Q: What does GGA-PBE give for Sc2InN3 (space group I4/mmm)?
A: The unit cell dimension a is 3.230 Å, the cell parameter along the c axis is 13.82 Å, the mass per unit volume is 5.686 g/cc and the mean nearest-neighbour (NN) spacing is 2.234 Å.

Task: estimate the GGA-PBEsol result for BaGaBO3F2 (space group P63/m).
Answer: calculated band-gap energy 5.21 eV

Q: What does GGA-PBEsol give for Ni3Cu3InBi (space group Pm) (+1% biaxial strain in the (001) plane)?
A: The average DOS within approximately ±0.2 eV of the Fermi level is 0.526 states/eV per atom, the strain energy per atom is 1.560 meV/atom and the avg. in-plane stress (+ = tension) is 1.906 GPa.

Task: estimate the GGA-PBEsol result for an atomically thin sheet of GeBi2Te4 (under an in-plane biaxial strain of +0.8%).
Answer: strain energy per atom 0.953 meV/atom and average in-plane stress (tensile positive) 0.832 N/m

Q: What does MACE-MPA-0+D3(BJ) (machine-learned potential) give for Zn2CaP2 (space group P-3m1) (biaxial ε∥ = +1.5%, (10-10) plane)?
A: The V/N is 19.0 Å3/atom.
Experimentally, unstrained Zn2CaP2 (P-3m1) has a volume of 19.31 Å³/atom (diffraction).

Q: What does PBE+D3(BJ) give for ordered GaTe0.25Se0.75 (space group P3m1) (biaxial ε∥ = +1.6%, (0001) plane)?
A: The unit cell dimension a is 3.919 Å, the cell parameter along the c axis is 15.82 Å, the mass per unit volume is 5.080 g/cc, the mean nearest-neighbour (NN) spacing is 2.497 Å, the shortest Ga nearest-neighbour distance is 2.440 Å and the longest Ga bond length in the first coordination shell is 2.633 Å.

Task: estimate the WC result for Al2TaTi (space group Cmmm).
Answer: calculated band-gap energy 0.00 eV

Q: What does SCAN give for WPI (space group P-6m2)?
A: The average DOS within approximately ±0.2 eV of the Fermi level is 0.503 states/eV per atom.

Task: estimate the GGA-PBE result for ZrGeSi (space group P2) (at 8 gigapascals).
Answer: V/N 16.4 Å3/atom

Task: estimate the r²SCAN result for Hf4C3Si (space group P63/mmc) (in the Ta4C3Si lattice) (remark: doubtful).
Answer: average DOS within approximately ±0.4 eV of the Fermi level 0.156 states/eV per atom

Q: What does HSE give for CuH4CoO4 (space group P-1) (+1.6% uniaxial strain along [100])?
A: The magnetic moment per atom is 0.40 μB/atom.

Task: estimate the GGA-PBE result for AlInSc3N5 (space group R3m) (uniaxial strain ∥ [1-100]: -1%).
Answer: mean ε_trans 0.246 %

Task: estimate the GGA-PBEsol result for TiWO4 (space group P-421m) (biaxial ε∥ = +3%, (001) plane).
Answer: strain energy per atom 22.73 meV/atom and avg. in-plane stress (+ = tension) 11.38 GPa

Task: estimate the PET-OMAD-S (machine-learned potential) result for AlSrSiH (space group P3m1) (in the SrAlGeH lattice).
Answer: elastic tensor component C44 40.87 GPa, polycrystalline Poisson's ratio ν (Hill average) 0.185, longitudinal acoustic velocity (polycrystalline average) 5.598 km s⁻¹, polycrystalline shear wave velocity 3.480 km s⁻¹ and elastic Debye temperature θD 430.1 K

Q: What does DFT-LDA give for MoW3Se4Te4 (space group Pm) (+2.4% [001]/[010] shear strain)?
A: The calculated band-gap energy is 0.00 eV.

Task: estimate the HSE result for Na4Br3Cl (space group Pm-3m) (at 0.5 GPa).
Answer: calculated minimum direct energy gap 5.580 eV